First-principles data

Q: What does DFT (PBEsol) give for trigonal SrMgCu<sub>2</sub>Si<sub>2</sub> (P-3m1)?
A: The D(E) averaged from about 0.4 eV below to about 0.4 eV above E<sub>F</sub> is 0.394 states/eV per atom.

Task: estimate the hybrid DFT (HSE06) result for a (110) film of La2Sc (about 10 Å thick, with Ag for the outermost La).
Answer: D(E) averaged from about 0.2 eV below to about 0.2 eV above E<sub>F</sub> 0.925 states/eV per atom

Task: estimate the hybrid DFT (HSE06) result for a neutral cadmium vacancy (V<sub>Cd</sub>) (site 1 of 2) in orthorhombic ordered Cd<sub>0.75</sub>Zn<sub>0.25</sub>S (Amm2) (32-atom supercell) (remark: doubtful: the run may have ended in a false, metastable or unconverged electronic or spin state).
Answer: calculated widest band gap in the vicinity of the Fermi level 1.793 eV and calculated energy gap between occupied and unoccupied states 0.000 eV

Q: What does DFT (r2SCAN) give for rhombohedral RuCo<sub>3</sub>Cu(11-20) (R3m) (6.3 Å thin film)?
A: The D(E) averaged from about 0.2 eV below to about 0.2 eV above E<sub>F</sub> is 0.787 states/eV per atom, the spin polarization around the Fermi energy is -44.19 % and the largest on-site spin moment is 2.044 Bohr magnetons.

Task: estimate the PET-MAD-S 1.6 (machine-learned potential) result for a neutral gold vacancy (V<sub>Au</sub>) (site 1 of 3) in monoclinic Au<sub>8</sub>Al (C2/m) (supercell of 27 atoms, under gold-rich conditions).
Answer: defect formation energy 0.35 eV

Q: What does PBE0 give for hexagonal gadolinium indate?
A: The calculated widest band gap in the vicinity of the Fermi level is 4.131 eV, the calculated energy gap between occupied and unoccupied states is 4.131 eV and the largest on-site spin moment is 6.940 Bohr magnetons.

Q: What does rVV10 give for monoclinic SnHfSe<sub>3</sub> (P2<sub>1</sub>/m)?
A: The Voigt–Reuss–Hill shear modulus is 14.62 GPa, the Young's modulus (Voigt–Reuss–Hill average) is 38.07 GPa and the Hill-averaged Poisson ratio is 0.302.

Q: What does hybrid DFT (HSE06) give for a neutral Al-on-In antisite (site 2 of 3) in In3Al2P5 (Cm) (30-atom cell, from the pure elements) (remark: doubtful: it includes the strain energy of another functional's geometry)?
A: The defect formation energy is -0.72 eV.

Task: estimate the hybrid DFT (HSE06) result for a neutral sulfur vacancy (V<sub>S</sub>) (site 3 of 3) in monoclinic K<sub>2</sub>Sn<sub>2</sub>S<sub>5</sub> (C2/c) (supercell size: 36 atoms, reference: pure elements).
Answer: defect formation energy 1.09 eV

Q: What does SevenNet-l3i5 (machine-learned potential) give for tetragonal TaNi<sub>4</sub>Al<sub>5</sub>(110) (P4/mmm) (8.0 Å thin film)?
A: The surface energy γ is 1.58 J m-2.

Task: estimate the HSE12s result for hexagonal Mg<sub>2</sub>Ni<sub>3</sub>In(10-10) (P6<sub>3</sub>/mmc) (8.8 Å thin film).
Answer: E<sub>vac</sub> − E<sub>F</sub> 3.78 eV

Q: What does MACE-MPA-0 (machine-learned potential) give for tetragonal UIrSi<sub>3</sub>(100) (I4mm) (4.1 Å thin film)?
A: The surface energy γ is 1.40 J m-2.

Q: What does hybrid DFT (HSE06) give for orthorhombic HfAu<sub>5</sub>(100) (Cmmm) (13.0 Å thin film) (remark: doubtful)?
A: The D(E) averaged from about 0.2 eV below to about 0.2 eV above E<sub>F</sub> is 0.372 states/eV per atom.

Q: What does DFT (r2SCAN) give for tetragonal Zn<sub>3</sub>WN<sub>4</sub> (I-42m)?
A: The calculated widest band gap in the vicinity of the Fermi level is 2.493 eV and the calculated energy gap between occupied and unoccupied states is 2.493 eV.
Experimentally, Zn3WN4 (Pmn21) has a band gap of 4.0 eV (powder, diffuse reflectance).

Task: estimate the evGW0@r²SCAN result for trigonal ZrSi<sub>3</sub>S<sub>8</sub> (P-3m1).
Answer: calculated electronic band gap 1.27 eV

Task: estimate the PET-OMAD-S (machine-learned potential) result for monoclinic Y<sub>4</sub>CTe<sub>2</sub> (C2/m).
Answer: Voigt–Reuss–Hill shear modulus 46.24 GPa, Young's modulus (Voigt–Reuss–Hill average) 112.7 GPa, Hill-averaged Poisson ratio 0.218, polycrystalline longitudinal elastic wave velocity v<sub>l</sub> 4.569 km/s, polycrystalline transverse sound velocity 2.742 km/s and Debye temperature from elastic constants 313.0 K

Task: estimate the DFT (PBEsol) result for Hf2TiN2 (C2/m).
Answer: lowest zone-center optical phonon frequency (negative if imaginary) 123.2 cm⁻¹

Q: What does DFT (PBEsol) give for tetragonal Ir<sub>2</sub>CoPt(110) (P4mm) (3.8 Å thin film)?
A: The surface energy γ is 2.93 J m-2.

Q: What does DFT (r2SCAN) give for the (11-20) surface of Co5Cu2 (R-3m) (4.9 Å film)?
A: The D(E) averaged from about 0.2 eV below to about 0.2 eV above E<sub>F</sub> is 0.652 states/eV per atom, the spin polarization around the Fermi energy is -50.87 % and the largest on-site spin moment is 2.099 Bohr magnetons.

Q: What does DFT (PBEsol) give for a substitutional zinc impurity at the aluminum site (Zn<sub>Al</sub>) in rhombohedral BaCaCuAl (R3m) (site fraction 1/7)?
A: The D(E) averaged from about 0.4 eV below to about 0.4 eV above E<sub>F</sub> is 0.906 states/eV per atom.

Q: What does DFT (r2SCAN) give for trigonal KMgSbCl<sub>6</sub>(11-20) (P312) (6.7 Å thin film)?
A: The EA is 3.48 eV.

Q: What does DFT (PBEsol) give for rhombohedral CuAg<sub>3</sub>Al<sub>4</sub>O<sub>8</sub> (R-3m)?
A: The electron effective mass is 0.54 m₀.

Q: What does DFT-LDA give for a substitutional sodium impurity at the copper site (Na<sub>Cu</sub>) in güggenite (MgCu<sub>2</sub>O<sub>3</sub>) (Na doping level: 25%)?
A: The D(E) averaged from about 0.4 eV below to about 0.4 eV above E<sub>F</sub> is 0.323 states/eV per atom.

Task: estimate the r²SCAN+SOC result for the (10-10) surface of HfNb2C3 (P-3m1) (8.3 Å film).
Answer: E<sub>vac</sub> − E<sub>F</sub> 4.28 eV

Task: estimate the HSE06+D3 result for a nanosheet of monoclinic InGa<sub>2</sub>Te<sub>2</sub>Se (Cm) (2-layer stack).
Answer: calculated smallest direct gap 1.998 eV

Task: estimate the DFT (PBEsol) result for rhombohedral Ti<sub>2</sub>Fe<sub>3</sub>Sb<sub>2</sub>(11-20) (R3m) (8.3 Å thin film).
Answer: E<sub>vac</sub> − E<sub>F</sub> 4.15 eV

Task: estimate the PBEsol+SOC result for tetragonal Y<sub>3</sub>Si<sub>2</sub> (P4/mbm).
Answer: D(E) averaged from about 0.4 eV below to about 0.4 eV above E<sub>F</sub> 0.832 states/eV per atom

Q: What does hybrid DFT (HSE06) give for a substitutional antimony impurity at the tellurium site (Sb<sub>Te</sub>) (site 6 of 7) in trigonal Nb<sub>2</sub>W<sub>2</sub>SeTe<sub>7</sub> (P3m1) (site fraction 1/21)?
A: The D(E) averaged from about 0.4 eV below to about 0.4 eV above E<sub>F</sub> is 0.396 states/eV per atom.

Task: estimate the r²SCAN+D3(BJ) result for Zr4N4BrClI2 (Fmm2).
Answer: ΔH<sub>f</sub> -1.94 eV/atom

Task: estimate the r²SCAN+D3(BJ) result for neutral lithium in an interstitial position (Li<sub>i</sub>) in trigonal ordered PtS<sub>0.25</sub>Se<sub>1.75</sub> (P3m1) (36-atom supercell).
Answer: largest displacement of a host atom 0.192 Å

Task: estimate the DFT-LDA result for trigonal TiMoN<sub>2</sub>(10-10) (P-3m1) (7.4 Å thin film).
Answer: D(E) averaged from about 0.2 eV below to about 0.2 eV above E<sub>F</sub> 0.567 states/eV per atom

Q: What does DFT (PBEsol) give for a neutral gold vacancy (V<sub>Au</sub>) in hexagonal La<sub>2</sub>AuZnSi<sub>2</sub> (P-6m2) (supercell size: 24 atoms, reference: pure elements)?
A: The defect formation energy is 2.13 eV.